Calculations on a Br atom occupying a Se lattice site in S3 Se1 Sn2 [R-3m] (1 in every 4 substituted) with r2SCAN+D3(BJ) yield a substitution energy of -0.20 eV.

Calculations on the (100) face of Mo3 N2 W1 [Imm2] (8.4 Å slab) with DFT-PBEsol yield a mean distance to the nearest neighbour of 2.060 Å, a distance between the film's outermost nuclei of 6.595 Å and a shortest distance between two atoms of 1.976 Å.

Calculations on a freestanding sheet of Mo1 Se1 Te1 [P6_3mc] (layer count 1) with PET-OMAD-S+D3(BJ) (machine-learned potential) yield a formation energy of -0.26 eV per atom.

Calculations on the (010) face of As1 Bi2 Ga3 [Imm2] (19.4 Å slab) with DFT-PBEsol yield a work function of 4.21 eV.

Calculations on the (110) face of zinc blende gallium bismide (6.7 Å slab) with r2SCAN+rVV10 yield a density of states within about 0.2 eV of the Fermi level of 0.125 states/eV per atom.

Calculations on the (11-20) face of zinc germanium dinitride [P3m1] (4.8 Å slab) with DFT-PBEsol yield a computed smallest direct gap of 0.553 eV. In the lab, bulk ZnGeN2 (Pna21) shows a band gap of 3.2 eV (powder, diffuse reflectance at room temperature).

With r2SCAN+D3(BJ), we obtain for a freestanding sheet of S4 Se2 W3 [Cm] (layer count 1) (remark: doubtful) an ionization potential of 5.44 eV.

Calculations on B2 nickel monoaluminide [Pm-3m] with DFT-PBE yield a volume of 12.1 Å³ per atom. As measured, it has a volume of 11.96 Å³/atom (diffraction).

With DFT (LDA), we obtain for the (100) surface of beta-AlGaO3 [C2/m] (17.7 Å film) an ionization potential of 7.21 eV.

With DFT-HSE06, we obtain for Ca3CdO4 [P4/mmm] a computed smallest direct gap of 3.699 eV.

With DFT-PBEsol, we obtain for the (11-20) face of Al4 As1 Ga1 P4 [R3m] (5.8 Å slab) a surface energy of 0.98 J/m².

With DFT (LDA), we obtain for the (11-20) face of N2 Ti1 Zr1 [P-6m2] (6.2 Å slab) a density of states within about 0.2 eV of the Fermi level of 0.568 states/eV per atom.

Calculations on the (11-20) face of As1 I1 Mg2 [R3m] (11.2 Å slab) with DFT-PBE yield a surface energy of 0.29 J/m².

With DFT (LDA), we obtain for Cd substituting for Sb in BiSbSTe2 [R3m] (1 in 7) (remark: doubtful: it includes the strain energy of another functional's geometry) a substitution energy of 0.17 eV.

Calculations on rock salt tantalum(IV) carbide with DFT-PBE yield a lattice constant a of 4.479 Å. Experimentally, it has a = 4.455 Å (face-centred cubic).

Calculations on a freestanding sheet of Mo1 O4 W1 with PBEsol+U yield an ionization potential of 6.62 eV.

With DFT-PBE, we obtain for the (110) face of Heusler Co2MnGa (6.1 Å slab) a surface energy of 2.07 J/m².

Calculations on the (100) surface of RhGe [Pnma] (11.3 Å film) with DFT-PBEsol yield a density of states within about 0.2 eV of the Fermi level of 0.599 states/eV per atom.

With DFT-PBE, we obtain for the (001) face of α-cristobalite-like carbon dioxide [P4_12_12] (9.9 Å slab) a surface energy of -0.73 J/m².

With DFT-PBEsol, we obtain for the (001) face of rock salt silver monochloride [Fm-3m] (21.8 Å slab) a computed smallest direct gap of 2.187 eV. As measured, bulk AgCl (Fm-3m) has a smallest direct gap of 5.15 eV (single crystal, direct transition at zone centre).

With DFT-r2SCAN, we obtain for a neutral Pt vacancy in Janus PtSSe [P3m1] (27-atom cell, from the pure elements) (remark: doubtful: it includes the strain energy of another functional's geometry) a formation energy of 2.49 eV.

Calculations on a (11-20)-oriented slab of La1 Lu1 (≈11 Å thick, La → Ca substitution at the outermost La sites) with optB88-vdW yield a work function of 1.94 eV.

With DFT-PBE, we obtain for nickel monosilicide [Pmmn] a formation energy of -0.44 eV per atom. Experiment gives NiSi (Pnma) a formation enthalpy of -20.6 kcal/mol (298 K).

Calculations on the (11-20) face of Al1 N4 Sc2 Y1 [R3m] (6.4 Å slab) with MACE-MPA-0 (machine-learned potential) yield a surface energy of 1.75 J/m².